First-principles data

Compound & Symmetry & Case & Functional & Remark & Result & experiment \\
\hline
rhombohedral Cd3 Li2 O4 & R$\bar{3}$m, rhombohedral & - & r²SCAN & - & formation energy -1.50 eV/atom & - \\
hexagonal In1 Rh2 Th1 & P6$_3$/mmc, hexagonal & - & r²SCAN & - & shear modulus 31 GPa; Young's modulus 86 GPa & - \\
orthorhombic Co3 Fe2 Si1 & Cmmm, orthorhombic & neutral Co vacancy, Co-rich conditions & r²SCAN & - & formation energy 1.45 eV & - \\
cubic Mg1 Nd2 Se4 & Fd$\bar{3}$m, cubic & interstitial H atom & r2SCAN+rVV10, against HSE06's band edges & 4f levels left out & defect's deepest level, from the nearer band edge 0.63 eV; defect's donor level, below the conduction-band bottom 0.63 eV; defect's acceptor level, above the valence-band top 1.20 eV; formation energy of interstitial H⁺ at the valence-band top 0.22 eV & - \\
tetragonal Cd2 Hg1 Mg1 S4 & I$\bar{4}$2m, tetragonal & (0 0 1)-oriented surface & r2SCAN+rVV10 & - & surface energy 0.75 J/m2 & - \\
orthorhombic Al1 Ge1 P1 & Imm2, orthorhombic & - & r2SCAN+rVV10 & - & shear modulus 52 GPa; Young's modulus 128 GPa & - \\
hexagonal N2 Ti3 Zn1 & P6$_3$/mmc, hexagonal & (0001)-oriented surface, slab: large & RPBE & - & adsorption energy of O by RPBE -2.755 eV & - \\
cubic B6 Co21 Sc2 & Fm$\bar{3}$m, cubic & - & r²SCAN & - & elongation of the equilibrium shape 1; flatness of the equilibrium shape 1; mean surface energy of the equilibrium shape 2.45 J/m²; formation energy of a 5 nm particle -0.001 eV per atom; sphericity of the equilibrium shape 0.98; share of the equilibrium shape on {100} 16 % & - \\
tetragonal Ba3 Lu2 O6 & I4/mmm, tetragonal & - & r2SCAN, harmonic & - & lowest optical phonon at Γ (negative if imaginary) by r2SCAN 54 cm⁻¹; highest phonon at Γ without the LO shift by r2SCAN 579 cm⁻¹; lowest phonon among the waves that double the cell (negative if imaginary) by r2SCAN -32 cm⁻¹; most imaginary phonon (negative, or 0 if there is none) by r2SCAN -32 cm⁻¹; top of the phonon spectrum by r2SCAN 670 cm⁻¹ & - \\
hexagonal La1 P1 Pd1 & P6$_3$/mmc, hexagonal & - & r²SCAN & - & density 7.23 g/cm³; energy above competing phases -81 meV/atom; cohesive energy 5.25 eV/atom; states at Fermi level 0.16 per eV per atom & - \\
orthorhombic Ge2 Y1 & Cmmm, orthorhombic & isolated As impurity & r²SCAN & - & heat of solution of As -0.76 eV; heat of solution of As at saturation 0.81 eV; change of volume by one atom of As 1.0 Å³ & - \\
orthorhombic O6 Pb1 Ta2 & Pnma, orthorhombic & - & an optimally tuned hybrid (PBE-based) & - & tuned share of exact exchange at short range 22.9 %; spread of the Wannier function that it's tuned on 1.21 Å² & - \\
tetragonal B4 Ca1 Ni4 & P4$_2$/n, tetragonal & (1 0 0)-oriented surface & the study of adsorption in HSE06+D4 (starting from r2SCAN's structures) & - & adsorption energy of H by HSE06+D4 -0.63 eV & - \\
NaCl-type CdS & - & - & r²SCAN & - & shear modulus 39 GPa; Young's modulus 100 GPa & CdS (P63mc): Young's modulus 42 GPa; CdS (hexagonal, P63mc): shear modulus 15 GPa (293 K, polycrystal average from single-crystal data) \\
NaLuCl4 & Pbcn & - & an estimate of Ce³⁺'s light (PBEsol ΔSCF and a learned potential's force constants, scaled to measurement) & - & estimated energy of Ce³⁺'s 5d-4f emission 3.51 eV & - \\
hexagonal Ba1 Cu1 & P6$_3$/mmc, hexagonal & - & rev-vdW-DF2 & - & magnetic moment 0.00 μB/atom & - \\